Calculated properties

Compound; Space group; Method; Result; experiment
Y2Cu5Zn12; R-3m; r²SCAN; "ε2 at 0.5 eV excluding the intraband (Drude) term 163; ε2 at 0.75 eV excluding the intraband (Drude) term 87; ε2 at 1 eV excluding the intraband (Drude) term 52; ε2 at 1.25 eV excluding the intraband (Drude) term 30; ε2 at 1.5 eV excluding the intraband (Drude) term 19; ε2 at 2 eV excluding the intraband (Drude) term 9.9"; -
Bi2O(SO4)2; P-1; r2SCAN shifted to the HSE06 gap; "refractive index at 589 nm for light polarized at 40° to b 1.92; principal refractive index at 589 nm (26° from a) 1.92; refractive index at 589 nm for light polarized at 50° to b 1.94"; -
La2Sb2O7; P1; r²SCAN; "Bader volume averaged over La sites 18.8 Å³; Bader volume averaged over Sb sites 13.8 Å³; Bader volume averaged over O sites 14.4 Å³"; -
Rb2CO3; P2_1/c; r²SCAN; "elastic constant C44 11.5 GPa; elastic constant C55 13.0 GPa; elastic constant C66 19.6 GPa; elastic constant C15 -12.6 GPa; elastic constant C25 -4.3 GPa; elastic constant C35 -4.7 GPa"; -
Ta6CN2; P-31m; r²SCAN; electronic density of states at the Fermi level N(EF) 0.30 per eV per atom; -
C9H12N4S; P-1; r2SCAN+rVV10; splitting of the top two valence bands 0.00 eV; -
Cr2O3; R-3c; r2SCAN+U; magnetic moment per atom 0.0 μB/atom; -
Ag3AsO4; C2/c; HSE; "calculated lowest direct bandgap 1.80 eV; calculated E_gap with SO coupling 1.29 eV"; Ag3AsO4 (P-43n): optical gap = 1.55 eV (from a Tauc plot for direct transitions, at an unstated temperature, by diffuse reflectance, on a powder), band gap = 1.6 eV (powder)
LiEuLuS3; C2/m; r²SCAN; "bare plasma frequency ωpl 0.64 eV; root-mean-square Fermi velocity 1.23 ×10⁵ m/s; product of resistivity and mean free path 267 ×10⁻¹⁶ Ω m²; smallest principal plasma frequency 0.46 eV; maximum plasma energy ħω_p 0.86 eV; best-axis ρλ 154 ×10⁻¹⁶ Ω m²"; -
NaCuCrTe3; P2_1/m; r2SCAN+rVV10; "Cu magnetic moment -0.03 Bohr magnetons; Cr magnetic moment 3.07 Bohr magnetons"; -
K2Al(CO3)(PO4); P2_1/m; r²SCAN; "mh* along a 7.8 m₀; mh* (∥ b) 31 m₀"; -
Ba6Bi2SbAs; P2_1/c; r2SCAN+rVV10; electron band mass 0.23 m₀; -
CaTi2WO8; C2/m; r²SCAN; "modulus of elasticity in shear 61.4 GPa; elastic modulus (E) 150 GPa; Poisson's ratio ν 0.22; density 5.14 g/cm3; bulk modulus 46.8 GPa; universal elastic anisotropy index 6.8"; -
C12H23NO4; Cc; r2SCAN + SOC; "energy separation of the spin-split valence bands 0.00 meV; conduction-electron spin splitting 0.00 meV"; -
TlAgHgF6; P42nm; HSE; "calculated lowest direct bandgap 1.28 eV; calculated E_gap with SO coupling 1.14 eV; calculated spin-orbit-corrected direct band-gap energy 1.22 eV"; -
Sc3Ru2RhSn3; P-62m; r²SCAN; "Sc 3d PDOS per atom integrated over occupied states 1.8; centroid of the occupied Sc 3d PDOS (EF = 0) -1.96 eV; Ru 4d PDOS per atom integrated over occupied states 7.6; centroid of the occupied Ru 4d PDOS (EF = 0) -1.83 eV; Rh 4d PDOS per atom integrated over occupied states 8.5; centroid of the occupied Rh 4d PDOS (EF = 0) -2.72 eV"; -